Calculated properties

Q: What does DFT (PBEsol) give for indium gallium aluminum oxide (In₂GaAlO₆) (P6̄m2, No. 187) (uniaxially strained by +0.75% along [0001])?
A: The static relative permittivity is 11.5.

Q: What does DFT (PBEsol) give for KBe2BO3F2 (R32)?
A: The static relative permittivity is 5.7.

Q: What does PBE+D3(BJ) give for 2H-PbI₂ (P3̄m1, No. 164) (ε_biax = -0.75% in the (0001) plane)?
A: The static relative permittivity is 16.0.
In experiments on unstrained PbI2 (P-3m1), the static permittivity is 20.8.

Task: estimate the DFT (PBE) result for ZnTe (F-43m) (+3.6% biaxial strain in the (001) plane) (remark: doubtful).
Answer: static relative permittivity 13.1
In the lab, unstrained ZnTe (zincblende, F-43m) shows a static permittivity of 10.1 (single crystal, clamped).

Task: estimate the DFT (PBE) result for scandium aluminum nitride (ScAlN₂) (R3̄m, No. 166).
Answer: static relative permittivity 33.8

Q: What does DFT (PBE) give for sphalerite (ZnS) (uniaxially strained by -0.5% along [110])?
A: The static relative permittivity is 9.3.
When unstrained ZnS (cubic, F-43m) is measured, the static permittivity is 8.4.

Q: What does DFT (PBEsol) give for B1 Ba3 O3 P1 (P6₃/mmc, No. 194) (ε_biax = +2% in the (0001) plane)?
A: The static relative permittivity is 17.9.

Task: estimate the DFT (PBE) result for yttrium gallium aluminum nitride (YGaAl₂N₄) (P3m1, No. 156) (uniaxially strained by -1% along [0001]).
Answer: static relative permittivity 11.4

Q: What does DFT (PBEsol) give for Hf2 N2 O1 (I4/mmm, No. 139)?
A: The static relative permittivity is 12.5.

Task: estimate the DFT (PBEsol) result for hafnium zirconium oxide (Hf₃ZrO₈) (P4̄2m, No. 111) (uniaxially strained by -3% along [001]).
Answer: static relative permittivity 49.1

Q: What does DFT (PBE) give for calcium zirconium hafnium oxide (Ca₂ZrHfO₆) (P4mm, No. 99)?
A: The static relative permittivity is 42.8.

Task: estimate the DFT (PBEsol) result for smithsonite (ZnCO₃) (R3̄c, No. 167) (ε_biax = +1% in the (0001) plane).
Answer: static relative permittivity 10.3
In the lab, unstrained ZnCO3 (R-3c) shows a static permittivity of 9.58 (powder, coaxial line at 900 MHz).

Q: What does DFT (PBE) give for wurtzite AlN (P6₃mc, No. 186) (ε_biax = -1% in the (0001) plane)?
A: The static relative permittivity is 8.6.
Measurements on unstrained AlN (wurtzite, P63mc) find a static permittivity of 8.5 (300 K).

Q: What does DFT (PBEsol) give for zinc-blende AlP (F-43m) (+1.5% uniaxial strain along [001])?
A: The static relative permittivity is 10.6.
When unstrained AlP (zincblende, F-43m) is measured, the static permittivity is 9.8.

Task: estimate the DFT (PBE) result for barium lanthanum gallium oxide (BaLaGaO₄) (I4mm, No. 107) (uniaxially strained by +3% along [001]).
Answer: static relative permittivity 35.9

Task: estimate the DFT (PBEsol) result for hafnium zirconium oxide (HfZrO₄) (P4̄m2, No. 115) (uniaxial [001] strain of -3%, laterally clamped).
Answer: static relative permittivity 38.5
Experimentally, Hf0.5Zr0.5O2 (orthorhombic Pca2_1 (ferroelectric), Pca21) has a static permittivity of 32 (film, 10 nm, 300 K, capacitance-electric field measurement).